First-principles data

| Compound | Space group | Functional | Volume per atom [Å³ per atom] | measured |
|---|---|---|---|---|
| ilmenite (TiFeO₃) | - | MACE-MPA-0 (machine-learned potential) | 11.1 | volume 10.53 Å³/atom (diffraction) |
| NbSbO₅ | Cc | DFT (PBE) | 12.2 | - |
| cubic aluminum phosphide | - | GFN1-xTB (tight binding) | 21.5 | - |
| Al₂InGa₃N₆ | P31m | DFT (PBEsol) | 11.6 | - |